Simulation summary

Task: estimate the PET-OMat-S (machine-learned potential) result for Rh3Co2 (space group I4/mmm).
Answer: volume 13 Å³/atom

Q: What does PBEsol give for hexagonal AlAu (space group P-6m2, No. 187) ((3,3) superlattice)?
A: The volume is 17 Å³/atom.

Task: estimate the PBEsol result for monoclinic TaNb3As2P2 (space group Cm, No. 8).
Answer: volume 16 Å³/atom

Q: What does revTPSS give for cubic SnPtGe (space group F-43m, No. 216)?
A: The volume is 20 Å³/atom.

Task: estimate the r2SCAN result for YV2Al4 (space group I4/mmm).
Answer: volume 17 Å³/atom

Q: What does OFR2 give for orthorhombic HfZrCo2Zn (space group Imm2, No. 44) (uniaxial strain ∥ [010]: +1.5%)?
A: The volume is 15 Å³/atom.

Q: What does HSEsol+SOC give for tetragonal YZrIr2Al (space group I-4m2, No. 119)?
A: The volume is 19 Å³/atom.

Q: What does HSE03 give for monoclinic Ti4Co7Ni (space group P2/m, No. 10) (at p = 10 GPa)?
A: The volume is 11 Å³/atom.

Task: estimate the LDA result for tetragonal Cs2POF5 (space group I4mm, No. 107).
Answer: volume 18 Å³/atom

Q: What does PBEsol give for tetragonal Pt2Zn5Au (space group I4/mmm, No. 139)?
A: The volume is 14 Å³/atom.

Q: What does HSE06 give for rhombohedral MgCd2Zn2Te5 (space group R3m, No. 160)?
A: The volume is 32 Å³/atom.

Task: estimate the PBEsol result for tetragonal TiCoAgCu (space group P4mm, No. 99) (at p = 4 GPa).
Answer: volume 13 Å³/atom

Task: estimate the rVV10 result for tetragonal AuIn2SbTe2 (space group I-4m2, No. 119).
Answer: volume 36 Å³/atom

Q: What does PBEsol give for tetragonal Ti4Zn (space group I4/mmm, No. 139)?
A: The volume is 16 Å³/atom.

Q: What does SG4 give for tetragonal BaMgGe (space group P4/nmm, No. 129)?
A: The volume is 28 Å³/atom.
Experimentally, BaMgGe (P4/nmm) has a volume of 28.42 Å³/atom (diffraction).

Q: What does LDA give for tetragonal YHfIr2 (space group P4/mmm, No. 123)?
A: The volume is 18 Å³/atom.

Q: What does r²SCAN+D3(BJ)+SOC give for tetragonal MgZr3N4 (space group I4/mmm, No. 139)?
A: The volume is 12 Å³/atom.

Q: What does PBEsol+SOC give for antifluorite lithium polonide?
A: The volume is 25 Å³/atom.

Q: What does HSE06 give for trigonal Zr2PdPt3Al2 (space group P3m1, No. 156)?
A: The volume is 17 Å³/atom.

Q: What does LDA give for ZrS2Br2 (space group C2/m) (-1% biaxial strain in the (001) plane)?
A: The volume is 24 Å³/atom.

Task: estimate the r2SCAN result for Ba2IrZnO6 (space group Fm-3m) (at 12 GPa) (remark: not the ground state).
Answer: volume 12 Å³/atom

Q: What does r2SCAN give for orthorhombic Cu2GaAlO4 (space group Pnnm, No. 58)?
A: The volume is 10 Å³/atom.

Q: What does SCAN+rVV10 give for Cd5ZnSe2Te4 (space group P3m1)?
A: The volume is 31 Å³/atom.

Task: estimate the Stillinger-Weber (force field) result for wurtzite cadmium sulfide (space group P63mc, No. 186) (uniaxial strain ∥ [1-100]: +1.5%).
Answer: volume 25 Å³/atom
Experiment gives unstrained CdS (P63mc) a volume of 25.12 Å³/atom (diffraction).

Task: estimate the PBEsol result for tetragonal ScGaAlN3 (space group I4mm, No. 107) (uniaxial strain ∥ [001]: -1.6%).
Answer: volume 10 Å³/atom

Q: What does PBEsol give for orthorhombic CsVTe3 (space group C2221, No. 20)?
A: The volume is 32 Å³/atom.

Task: estimate the PBEsol result for orthorhombic KIO3 (potassium iodate) (space group Pmn21, No. 31).
Answer: volume 17 Å³/atom
Measurements on KIO3 (P1) find a volume of 17.78 Å³/atom (diffraction).

Q: What does HSE06+D3(BJ) give for monoclinic MgNbVO2F8 (space group Cm, No. 8)?
A: The volume is 15 Å³/atom.

Task: estimate the vdW-DF2 result for rhombohedral Ca2Cu3Si (space group R-3m, No. 166).
Answer: volume 19 Å³/atom

Q: What does PET-OMat-S (machine-learned potential) give for alpha-BaHfP2O8 (uniaxial strain ∥ [001]: -1.5%)?
A: The volume is 15 Å³/atom.

Task: estimate the r2SCAN result for cubic Ni3Sb (space group Pm-3m, No. 221).
Answer: volume 13 Å³/atom
When Ni3Sb (Pmmn) is measured, the volume is 13.02 Å³/atom (diffraction).

Q: What does SevenNet-l3i5 (machine-learned potential) give for tetragonal Ga4GeO4 (space group I-4, No. 82)?
A: The volume is 17 Å³/atom.